When LiSbBr4 (R-3m, rhombohedral) is calculated with PET-MAD-S 1.6+D3(BJ) (machine-learned potential), the C44 is 15.97 GPa. When Pd (Fm-3m) is measured, the C44 is 71.7 GPa (fcc, 298 K). We ran GGA-PBE on Pd (Fm-3m) and found that its C44 is 64.71 GPa. When Al3Ga5Se8 (P3m1, trigonal) is calculated with MACE-MPA-0+D3(BJ) (machine-learned potential), the C44 is 13.02 GPa. When MoHfCN (R3m, rhombohedral) is calculated with PET-OMat-S (machine-learned potential), the C44 is 168.5 GPa, the Voigt-Reuss-Hill Poisson ratio ν_VRH is 0.266, the polycrystalline P-wave velocity is 6.493 km s⁻¹, the shear sound speed (polycrystalline) is 3.664 km s⁻¹ and the θ_D from elastic constants is 543.1 K. When ZnCd3Se4 (P-43m) is calculated with AM05, the C44 is 25.13 GPa, the Voigt-Reuss-Hill Poisson ratio ν_VRH is 0.365, the polycrystalline P-wave velocity is 3.818 km s⁻¹, the shear sound speed (polycrystalline) is 1.758 km s⁻¹ and the θ_D from elastic constants is 197.4 K. When HfRuN2 (P4/mmm) is calculated with PET-OMat-S (machine-learned potential), the C44 is 86.87 GPa and the Voigt-Reuss-Hill Poisson ratio ν_VRH is 0.298. We ran PET-OMat-S (machine-learned potential) on GaCo2Nb (P4/mmm, tetragonal) and found that its C44 is 97.27 GPa, its Voigt-Reuss-Hill Poisson ratio ν_VRH is 0.326, its polycrystalline P-wave velocity is 5.641 km s⁻¹, its shear sound speed (polycrystalline) is 2.869 km s⁻¹ and its θ_D from elastic constants is 406.1 K. When hexagonal gallium phosphide is calculated with GFN1-xTB (tight binding), the C44 is 32.36 GPa. We ran PET-MAD-S 1.6 (machine-learned potential) on InAlSb2 (R3m) and found that its C44 is 19.76 GPa, its Voigt-Reuss-Hill Poisson ratio ν_VRH is 0.292, its H_V (empirical estimate) is 3.375 GPa, its polycrystalline P-wave velocity is 3.907 km s⁻¹, its shear sound speed (polycrystalline) is 2.119 km s⁻¹ and its θ_D from elastic constants is 221.4 K. Experiment gives TaB2 (P6/mmm) a Debye temperature of 545 K. We ran PET-MAD-S 1.6 (machine-learned potential) on AlB2-type TaB2 (P6/mmm) and found that its C44 is 252.3 GPa, its Voigt-Reuss-Hill Poisson ratio ν_VRH is 0.184, its polycrystalline P-wave velocity is 6.487 km s⁻¹, its shear sound speed (polycrystalline) is 4.036 km s⁻¹ and its θ_D from elastic constants is 633.8 K. We ran PET-OMat-S (machine-learned potential) on NiPtZn4Li2 (R-3m, rhombohedral) and found that its C44 is 28.73 GPa. When Zn2Ag3 (R-3m, rhombohedral) is calculated with PET-MAD-S 1.6 (machine-learned potential), the C44 is 20.49 GPa, the Voigt-Reuss-Hill Poisson ratio ν_VRH is 0.370, the polycrystalline P-wave velocity is 3.589 km s⁻¹, the shear sound speed (polycrystalline) is 1.628 km s⁻¹ and the θ_D from elastic constants is 215.8 K. When MoTiNb2Ta2N6 (P-6, hexagonal) is calculated with SevenNet-0 (machine-learned potential), the C44 is 91.52 GPa, the Voigt-Reuss-Hill Poisson ratio ν_VRH is 0.398, the polycrystalline P-wave velocity is 5.946 km s⁻¹, the shear sound speed (polycrystalline) is 2.449 km s⁻¹ and the θ_D from elastic constants is 365.9 K. When MgSrO2 (R-3m, rhombohedral) is calculated with SevenNet-l3i5 (machine-learned potential), the C44 is 59.15 GPa, the Voigt-Reuss-Hill Poisson ratio ν_VRH is 0.283, the polycrystalline P-wave velocity is 5.778 km s⁻¹, the shear sound speed (polycrystalline) is 3.177 km s⁻¹ and the θ_D from elastic constants is 443.2 K. As measured, YZn (Pm-3m) has a C44 of 47.3 GPa (single crystal, single-crystal measurement) and a Debye temperature of 306.8 K (single crystal, from elastic constants, single-crystal elastic constants). We ran GGA-PBEsol on B2 YZn (Pm-3m) and found that its C44 is 46.73 GPa, its Voigt-Reuss-Hill Poisson ratio ν_VRH is 0.277, its polycrystalline P-wave velocity is 4.360 km s⁻¹, its shear sound speed (polycrystalline) is 2.421 km s⁻¹ and its θ_D from elastic constants is 287.4 K. When YScN2 (P4/mmm, tetragonal) (in the unit cell of ScInN2) is calculated with MACE-MPA-0 (machine-learned potential), the C44 is 148.6 GPa.